Simulation summary

Compound & Space group & System & Theory & Remark & Calculated band gap [eV] & observed \\
\hline
CuCd$_{2}$GaS$_{4}$ & I-42m & -1.5% uniaxial strain along [001] & DFT (PBEsol) & - & 0.59 & - \\
Al3GaN3P & Pm & - & DFT (PBEsol) & - & 0.28 & - \\
Ta$_{3}$Au$_{5}$ & P4/mmm & - & WC & - & 0.00 & - \\
BaIr$_{2}$B$_{2}$ & I4/mmm & - & hybrid DFT (HSE06) & - & 0.00 & - \\
AgCuAl$_{2}$Se$_{4}$ & I-42m & - & hybrid DFT (HSE06) & - & 1.76 & - \\
RhCo$_{3}$Al$_{4}$ & P4/mmm & - & SOGGA & - & 0.00 & - \\
CuAg3Zn2Si2S8 & P1 & +1% uniaxial strain along [010] & B1WC & - & 2.41 & - \\
Sc$_{2}$GeO$_{4}$ & R-3m & at 1.5 GPa & hybrid DFT (HSE06) & - & 3.12 & - \\
ScCsH₂P₂O₈ & P2₁/c, monoclinic & - & hybrid DFT (HSE06) & - & 7.13 & - \\
Mg$_{2}$Hg$_{4}$Se$_{4}$TeS & Cm & - & M06-SX & - & 1.08 & - \\
SrRhO$_{3}$ & P6$_{3}$/mmc & - & WC & - & 0.00 & - \\
MgCdSSe & R3m & +1.5% uniaxial strain along [0001] & hybrid DFT (HSE06) & - & 2.12 & - \\
NaAg$_{2}$AlF$_{6}$ & Fm-3m & at 6 GPa & hybrid DFT (HSE06) & - & 4.36 & - \\
PdNiSn$_{2}$ & P4mm & +3% biaxial strain in the (001) plane & hybrid DFT (HSE06) & - & 0.00 & - \\
GaS & Pnnm & started as Pnnm & HSE12 & - & 3.30 & GaS (phase not stated): band gap 2.53 eV (single crystal, 298 K, indirect) \\
δ-GaSe & P6$_{3}$mc & +2.4% uniaxial strain along [1-100], other dimensions held & DFT-LDA & - & 0.58 & GaSe (P63mc): band gap 3.5 eV (film, 1 layer, 77 K, scanning tunnelling spectroscopy) \\
orthorhombic URe$_{2}$ & - & - & HSEsol & - & 0.00 & - \\
Li$_{2}$HPS$_{4}$ & P1 & -2% uniaxial strain along [100] & hybrid DFT (HSE06) & - & 3.69 & - \\
C$_{5}$H$_{4}$O$_{3}$ & P2$_{1}$/c & at 6 GPa & rVV10 & - & 2.97 & - \\
ordered In$_{0.2}$Ga$_{0.2}$Al$_{0.6}$Sb & Cm & (001) biaxial strain, ε = -0.8% & r2SCAN+rVV10 & - & 1.02 & - \\
C16H4Cl4N4 & P-1 & +1% biaxial strain in the (001) plane, other dimensions held & PBE0 & - & 2.99 & - \\
Hf$_{2}$TiVO$_{8}$ & C2/m & - & hybrid DFT (HSE06) & - & 2.82 & - \\
CsHfSb & P4/nmm & - & TASK & - & 0.00 & - \\
Au$_{2}$InBS$_{4}$ & I-4 & - & hybrid DFT (HSE06) & - & 1.08 & - \\
Hf$_{4}$Fe$_{4}$Cu$_{2}$Rh$_{2}$AlIn$_{3}$ & Fmm2 & - & HSE12s & not the ground state & 0.00 & - \\
In$_{5}$N$_{3}$PAs & R3m & - & DFT (r2SCAN) & - & 0.00 & - \\
Pb2In2S3Po2 & P-3m1 & - & rVV10 & - & 0.00 & - \\
NaZrPO$_{5}$ & C2/c & +3.6% biaxial strain in the (001) plane, other dimensions held & hybrid DFT (HSE06) & - & 5.80 & - \\
Ga$_{4}$AlAs$_{3}$Sb$_{2}$ & Imm2 & -0.75% biaxial strain in the (100) plane & MS-PBEl & - & 0.39 & - \\
K$_{3}$Mg$_{2}$F$_{7}$ & I4/mmm & -3% biaxial strain in the (001) plane & r2SCAN0 & - & 10.55 & - \\
Re3Si2Te6 & P-31c & - & DFT (PBEsol) & - & 0.00 & - \\
TiCr$_{2}$AlC$_{2}$ & P6$_{3}$/mmc & -1% uniaxial strain along [0001] & HISS & - & 0.00 & - \\